Computed values

Crystal  Space group  Functional  Remark  ΔH<sub>f</sub> [eV/atom]  expt.
khatyrkite (Al<sub>2</sub>Cu)  -  r2SCAN meta-GGA  -  -0.16  formation enthalpy -40.2 kJ/mol (θ)
AlGa3Sb3Bi  Pmm2  PBE+D3(BJ)  doubtful: it includes the strain energy of another functional's geometry  -0.05  -
Mg<sub>3</sub>Zn<sub>3</sub>TeSe<sub>5</sub>  #157  AM05  -  -0.84  -
Ba<sub>2</sub>Sb  #139  PET-OMAD-S (machine-learned potential)  -  -0.86  -
Y8Bi3SbS6  P-6m2  PET-OMat-S (machine-learned potential)  -  -1.43  -
In<sub>2</sub>O<sub>3</sub>  #60  DFT (PBEsol)  -  -1.61  In2O3 (Ia-3): formation enthalpy -925.8 kJ/mol (298 K, Kubaschewski thermochemical tables)
SnGeSeTe  #99  DFT (PBEsol)  -  -0.25  -
CuSnO<sub>2</sub>  #99  DFT-LDA  doubtful: it includes the strain energy of another functional's geometry  -0.99  -